* spinel ZnSc$_2$O$_4$: r2SCAN meta-GGA density 4.38 g/cm3, energy relative to competing phases 41 meV atom⁻¹, cohesive energy (E$_{coh}$) 6.17 eV/atom
* Sr$_2$FeO$_3$Br (P4/nmm): r2SCAN+U+rVV10 net magnetization 0.00 μB/atom
* Ba$_4$Bi$_2$O(110) slab (I4/mmm): r2SCAN+rVV10 surface energy γ 0.58 J/m²
* Bi$_3$ScO$_6$ (R-3): r2SCAN meta-GGA K$_0$ 74 GPa
* half-Heusler magnesium silver antimonide: r2SCAN meta-GGA average volume per atom 23.0 Å³/atom [experiment: MgAgSb (I-4c2): volume = 22.27 Å³/atom (diffraction)]
* InTeSe (P21/c): HSE06 hybrid DFT calculated VBM–CBM gap 1.35 eV
* AgMg$_2$AlSe$_4$ (I-42m): r2SCAN+rVV10 G-modulus 17 GPa, Young modulus 47 GPa
* Mg$_2$ZnO$_3$ (Immm): HSE06 hybrid DFT calculated VBM–CBM gap 4.76 eV
* Ca$_2$PdSi (P2$_1$/m): r2SCAN meta-GGA net magnetization 0.00 μB/atom
* Pd3Au2Bi (P-3m1), (10-12) surface: r2SCAN meta-GGA surface energy γ 0.93 J/m²
* Rb$_2$HgSnS$_4$ (I-42m): r2SCAN+rVV10 enthalpy of formation -0.90 eV/atom
* Ta3Si2 (P4/mbm): r2SCAN meta-GGA net magnetization 0.00 μB/atom
* Cs$_2$LiBr$_3$ (Cmcm): r2SCAN+rVV10 average volume per atom 35.3 Å³/atom
* AgZnGaTe3 (Cm): QSGW E$_g$^dir (QSGW) 1.44 eV
* Sr5Ca3Si4 (Pm): LAK average volume per atom 31.1 Å³/atom
* FeCo$_6$ (C2/m): r2SCAN meta-GGA net magnetization 2.05 μB/atom
* digallium pentatelluride (Ga$_2$Te$_5$) (I4/m): a learned potential, at 300 K with vibrations, on a structure that the potential relaxed and DFT didn't mean atomic volume at T = 300 K from a machine-learned force field with lattice vibrations 30.71 Å³/atom
* CoV$_2$Se$_4$ (C2/m): r2SCAN meta-GGA (remark: the magnetic order is undecided) highest magnetic moment on any atom 2.27 Bohr magnetons, μ_0M_s 0.00 T, energy advantage of parallel spin alignment over the best alternative arrangement -11.4 meV per magnetic atom
* Fe$_3$GaSi$_2$ (P2$_1$2$_1$2$_1$): r2SCAN+rVV10 highest magnetic moment on any atom 1.78 Bohr magnetons, μ_0M_s 0.74 T, unsigned degree of spin polarisation at E$_F$ 61 %, energy advantage of parallel spin alignment over the best alternative arrangement 38 meV per magnetic atom
* MgSiAsP (Cc): r2SCAN+rVV10 density 3.00 g/cm3, energy relative to competing phases 2 meV atom⁻¹, cohesive energy (E$_{coh}$) 3.77 eV/atom
* beta-Ti$_3$Au (Pm-3n), nonmagnetic calculation: r2SCAN meta-GGA density 8.61 g/cm3, cohesive energy (E$_{coh}$) 4.75 eV/atom, total density of states (TDOS) at E$_F$ 0.859 per eV per atom
* Ra$_3$Si$_4$P$_6$ (P2$_1$/m): r2SCAN meta-GGA enthalpy of formation -0.75 eV/atom
* SiNF(010) slab (Pmn2$_1$): r2SCAN+rVV10 surface energy γ 0.23 J/m²
* Ca$_3$Zn$_2$Ge$_3$ (Cmcm): HSE06 hybrid DFT calculated VBM–CBM gap 0.00 eV
* Ba$_2$ZnF$_6$ (I4/mmm): r2SCAN meta-GGA average volume per atom 15.1 Å³/atom
* Ni4B3 (Pnma): r2SCAN meta-GGA K$_0$ 277 GPa
* calcium nitride chloride (Ca$_2$NCl) (R-3m): r2SCAN meta-GGA net magnetization 0.00 μB/atom
* CaGe(BO$_3$)$_2$ (R-3): r2SCAN meta-GGA K$_0$ 143 GPa
* La$_4$GaTe$_3$ (P2/c): r2SCAN+rVV10 enthalpy of formation -1.57 eV/atom
* LaAgZnAs$_2$ (P2$_1$/m): a fit to the RPA's screening (on r2SCAN's bands) range-separation parameter μ 1.27 Å⁻¹
* Bi$_8$Te$_3$ (R-3m): HSE06 hybrid DFT calculated VBM–CBM gap 0.00 eV
* HfZr2Rh3 (Immm): r2SCAN meta-GGA calculated VBM–CBM gap 0.00 eV